Computed values

When CeB₆ (space group No. 221) ([111] axis strained uniaxially by -0.5%) is calculated with PBEsol+D3(BJ), the volume is 9.6 Å³ per atom. When unstrained CeB6 (Pm-3m) is measured, the volume is 10.16 Å³/atom (338 K, diffraction).

When ordered Sn₀.₂₅Ge₀.₃₇₅Si₀.₃₇₅ (space group No. 8) ([001] axis strained uniaxially by -0.8%) is calculated with r2SCAN+rVV10, the volume is 24.3 Å³ per atom.

When ordered ZrTa₀.₅Nb₀.₅N₂ (space group No. 25) is calculated with rVV10, the volume is 11.7 Å³ per atom.

We ran GFN1-xTB (tight binding) on Si₃Ge₂Sn (space group No. 156) (+0.5% equibiaxial strain in (0001)) and found that its volume is 24.5 Å³ per atom.

When anti-PbCl2-type Cs₂Se (relaxed from Pnma) is calculated with SevenNet-0 (machine-learned potential), the volume is 46.6 Å³ per atom.

When ordered NiGe₀.₂₅Si₀.₇₅ (space group No. 6) is calculated with DFT-LDA, the volume is 11.8 Å³ per atom.

We ran rSCAN on ScGaAl2N4 (space group P3m1) and found that its volume is 11.7 Å³ per atom.

We ran GGA-PBEsol on KNbO3 (space group Amm2) (-2.25% biaxial strain in the (100) plane) and found that its volume is 12.4 Å³ per atom. Experimentally, unstrained KNbO3 (Amm2) has a volume of 12.94 Å³/atom (diffraction).

We ran SevenNet-0 (machine-learned potential) on FeLa₂NaO₆ (space group No. 148) and found that its volume is 12.9 Å³ per atom.

When YAgS₂ (space group No. 166) is calculated with DFT-LDA, the volume is 19.7 Å³ per atom.

We ran MACE-MPA-0 (machine-learned potential) on Ti₂PbSrO₆ (space group No. 123) and found that its volume is 12.4 Å³ per atom.

We ran revPBE on wurtzite CuCl (space group P63mc) and found that its volume is 21.1 Å³ per atom. In experiments on CuCl (P63mc), the volume is 21.25 Å³/atom (diffraction).

When MoW₄CAs₄ (space group No. 156) is calculated with GGA-PBEsol, the volume is 14.6 Å³ per atom.

When β-Co is calculated with r²SCAN, the volume is 10.8 Å³ per atom. When it is measured, the volume is 11.17 Å³/atom (diffraction).

When BaKI₃ (space group No. 127) is calculated with PET-OMat-S (machine-learned potential), the volume is 56.4 Å³ per atom.

When CuSe (space group P42/mmc) is calculated with SevenNet-0 (machine-learned potential), the volume is 21.7 Å³ per atom. In experiments on CuSe (P63/mmc), the volume is 19.31 Å³/atom (diffraction).

When Ta₂PbLi₂O₇ (space group No. 139) is calculated with MACE-MPA-0 (machine-learned potential), the volume is 12.5 Å³ per atom.

We ran GGA-PBE on AsPS₄ (space group No. 82) and found that its volume is 26.4 Å³ per atom.

We ran SevenNet-l3i5 (machine-learned potential) on CuAu₂ (space group No. 164) (+1.5% equibiaxial strain in (0001)) and found that its volume is 16.5 Å³ per atom.

We ran MACE-MPA-0 (machine-learned potential) on GaTlPAs (space group No. 119) and found that its volume is 25.7 Å³ per atom.

We ran GGA-PBEsol on NaNO₂ (space group No. 44) ([010] axis strained uniaxially by +1.6%) and found that its volume is 13.4 Å³ per atom. As measured, unstrained NaNO2 (Imm2) has a volume of 13.83 Å³/atom (diffraction).

When AlDy₃N (space group No. 221) is calculated with GGA-PBEsol, the volume is 21.1 Å³ per atom.

We ran GGA-PBE on Ti3VCN3 (space group Amm2) and found that its volume is 9.5 Å³ per atom.

We ran GGA-PBEsol on TiSnSr₃O₇ (space group No. 107) and found that its volume is 13.5 Å³ per atom.

When SnGeO4 (space group P21/c) (+1.6% biaxial strain in the (001) plane) is calculated with rigid-ion Morse (force field), the volume is 10.2 Å³ per atom.

When ordered Ge₁.₅Si₁.₅N₄ (space group No. 166) is calculated with GGA-PBE, the volume is 9.4 Å³ per atom.

We ran PBE+D3(BJ) on Hf₃S₄Se₂ (space group No. 156) and found that its volume is 22.4 Å³ per atom.

We ran r²SCAN on ordered KCl₀.₅Br₀.₅ (space group No. 123) and found that its volume is 33.7 Å³ per atom.

We ran GGA-PBEsol on FeMo₂B₂ (space group No. 127) and found that its volume is 10.2 Å³ per atom. As measured, it has a volume of 10.60 Å³/atom (diffraction).

When ordered In₀.₇₅Ga₀.₂₅S (space group No. 121) is calculated with GGA-PBEsol, the volume is 23.2 Å³ per atom.

We ran GGA-PBEsol on WTa₂C₃ (space group No. 12) ([010] axis strained uniaxially by -2.4%) and found that its volume is 10.6 Å³ per atom.

When ordered In₀.₅Ga₀.₅As₀.₅Sb₀.₅ (space group No. 25) (-1.5% equibiaxial strain in (010)) is calculated with DFT-LDA, the volume is 27.2 Å³ per atom.